Q: What does PBEsol+D3(BJ) give for C$_{2}$GePb$_{3}$ (space group P3m1, #156)?
A: The N(E) within ~0.2 eV of E$_{F}$ is 0.221 states/eV per atom.

Task: estimate the PBEsol result for a (1 1 0) slab of AsGa (film thickness 14.1 Å).
Answer: electron affinity (EA) 4.2 eV
In the lab, it shows an electron affinity of 4.07 eV (single crystal, (110) face, photoelectric threshold minus gap).

Task: estimate the LDA result for a sheet of 1T-HfS2 (space group P-3m1) (1 layer).
Answer: electron affinity (EA) 5.4 eV

Task: estimate the PBE0@PBE result for a (0001) slab of β-Ge$_{3}$N$_{4}$ (film thickness 4.7 Å).
Answer: calculated energy gap 2.1 eV

Task: estimate the vdW-DF-cx result for Si$_{4}$VW (space group Cmmm, #65).
Answer: N(E) within ~0.2 eV of E$_{F}$ 0.328 states/eV per atom

Task: estimate the PBE result for a neutral Zr vacancy in HfZr2Se6 (space group P-3m1) (36-atom cell, from the pure elements) (remark: doubtful: it includes the strain energy of another functional's geometry).
Answer: E$_{f}$ 6.9 eV

Q: What does PBE give for LiZnP (space group F-43m)?
A: The volume is 16 Å³/atom.
Measurements on LiZnP (F-43m) find a volume of 16.08 Å³/atom (diffraction).

Task: estimate the HSE06 result for HfSSe (space group P3m1).
Answer: calculated minimum direct energy gap 2.387 eV

Q: What does PBEsol give for neutral $\mathrm{Va_{As}}$ (site 1 of 6) in Al$_{2}$As$_{3}$Ga (space group Cm, #8) (36-atom supercell, referenced to the pure elements)?
A: The E$_{f}$ is 3.7 eV.

Task: estimate the PBE+D3(BJ) result for $\mathrm{P_{S}}$ in Ga$_{4}$SSe$_{2}$Te (space group P3m1, #156) (site fraction 1/4).
Answer: substitution energy 1.4 eV

Q: What does LDA give for a (11$\bar{2}$0) slab of ordered Sn$_{0.5}$Ge$_{0.25}$Si$_{0.25}$ (space group P3m1, #156) (hydrogen-terminated film, 4.3 Å thick)?
A: The electron affinity (EA) is 3.2 eV.

Task: estimate the PBE result for monoclinic Y3In3AlGaN8 (space group Cm, No. 8).
Answer: electron effective mass m* 0.12 m_0

Q: What does PBEsol give for Ga$_{2}$InO$_{6}$Sc (space group P$\bar{3}$m1, #164)?
A: The electron effective mass m* is 0.30 m_0.

Task: estimate the r2SCAN result for W substituting for Bi in K2BiNbO6 (space group Fm-3m) (1 in 4) (remark: doubtful).
Answer: calculated largest energy gap near the Fermi level 0.562 eV

Task: estimate the optB88-vdW result for an isolated sheet of beta-INZr (2 monolayers).
Answer: electron effective mass m* 0.61 m_0

Task: estimate the PBEsol result for $\mathrm{Si_{N}}$ (next to 2 Ga and 2 In) in AsGaIn$_{2}$N$_{2}$ (space group C2, #5) (site fraction 1/10).
Answer: substitution energy 0.4 eV

Task: estimate the PBE result for a (10$\bar{1}$0) slab of O1-LiS$_{2}$Ti (film thickness 11.7 Å).
Answer: calculated energy gap 0.0 eV

Task: estimate the PBE result for Hg substituting for In in Pt5InAs (space group P4/mmm) (1 in 4).
Answer: a-axis lattice constant 4.048 Å, c-axis length 7.207 Å, average distance from the impurity site to the 12 nearest atoms 2.899 Å and atomic volume change ΔΩ/Ω$_{0}$ 0.217 %

Q: What does PBEsol give for a (11$\bar{2}$0) slab of Al$_{2}$As$_{3}$Ga$_{2}$P (space group R3m, #160) (film thickness 9.8 Å)?
A: The ionization energy is 5.1 eV.

Q: What does HSE06@PBE give for a (0 1 0) slab of Li$_{2}$O$_{2}$Pd (space group Immm, #71) (film thickness 3.8 Å)?
A: The ionization energy is 5.2 eV.

Task: estimate the PBE result for neutral $\mathrm{Va_{Ga}}$ (site 4 of 5) in ordered Ga$_{0.625}$Al$_{0.375}$As (space group P3m1, #156) (48-atom supercell, referenced to the pure elements) (remark: doubtful).
Answer: E$_{f}$ 3.2 eV

Q: What does PBE give for a (0 1 0) slab of O$_{5}$Ta$_{2}$ (space group Pmmn, #59) (film thickness 19.5 Å)?
A: The ionization energy is 5.6 eV.

Task: estimate the MACE-MPA-0 (machine-learned potential) result for neutral $\mathrm{In_{Sc}}$ (site 3 of 3) in ordered Sc$_{0.5}$In$_{0.5}$N (space group Pmm2, #25) (24-atom supercell, referenced to the pure elements).
Answer: E$_{f}$ 4.5 eV

Task: estimate the rev-vdW-DF2 result for an isolated sheet of O$_{2}$PbSn (space group P4mm, #99) (2 monolayers).
Answer: directional harmonic mean hole mass ⟨1/m$_{h}$*⟩⁻¹ 4.499 m_0

Task: estimate the EAM (force field) result for L12 Au$_{3}$Pt (space group Pm$\bar{3}$m, #221).
Answer: Debye temperature Θ$_{D}$ from the average sound velocity 94.73 K

Task: estimate the PBEsol result for CGe$_{2}$Si$_{2}$Sn (space group P3m1, #156) (with -2% equibiaxial strain parallel to (0001) in the ordered crystal's frame).
Answer: a-axis lattice constant 3.716 Å and c-axis length 9.398 Å

Q: What does LDA give for a (0001) slab of C40 Si$_{2}$Ta (space group P6$_{2}$22, #180) (film thickness 6.6 Å) (remark: doubtful: it includes the strain energy of another functional's geometry)?
A: The surface energy per unit area is 2.8 J m-2.

Q: What does PBE+D3(BJ) give for $\mathrm{Cl_{Se}}$ (site 4 of 4) in NbSe$_{4}$W (space group P$\bar{3}$m1, #164) (site fraction 1/24) (remark: doubtful)?
A: The N(E) within ~0.4 eV of E$_{F}$ is 0.350 states/eV per atom.

Q: What does PET-MAD-S 1.6+D3(BJ) (machine-learned potential) give for As$_{2}$B$_{11}$Si (space group Cm, #8) (intermediate defect pair) (remark: doubtful: the cells may differ in a second way, such as a distortion that only some of them made, so their differences needn't come from the stated change)?
A: The defect–defect interaction energy (negative if attractive) is 1.662 eV.

Task: estimate the PW91 result for neutral $\mathrm{Va_{Al}}$ (site 2 of 2) in ordered Ga$_{0.5}$Al$_{1.5}$O$_{3}$ (space group R$\bar{3}$, #148) (40-atom supercell).
Answer: total magnetic moment per cell 3 Bohr magnetons and highest spin moment of any atom 0.305 Bohr magnetons

Q: What does PBEsol give for neutral $\mathrm{Va_{Sr}}$ in AlGeHSr (space group P3m1, #156) (36-atom supercell)?
A: The calculated largest energy gap near the Fermi level is 0.556 eV and the calculated energy gap between occupied and unoccupied states is 0.000 eV.

Task: estimate the r²SCAN+SOC result for the (010) surface of TiWAl4 (space group Amm2) (9.6 Å film).
Answer: N(E) within ~0.2 eV of E$_{F}$ 0.595 states/eV per atom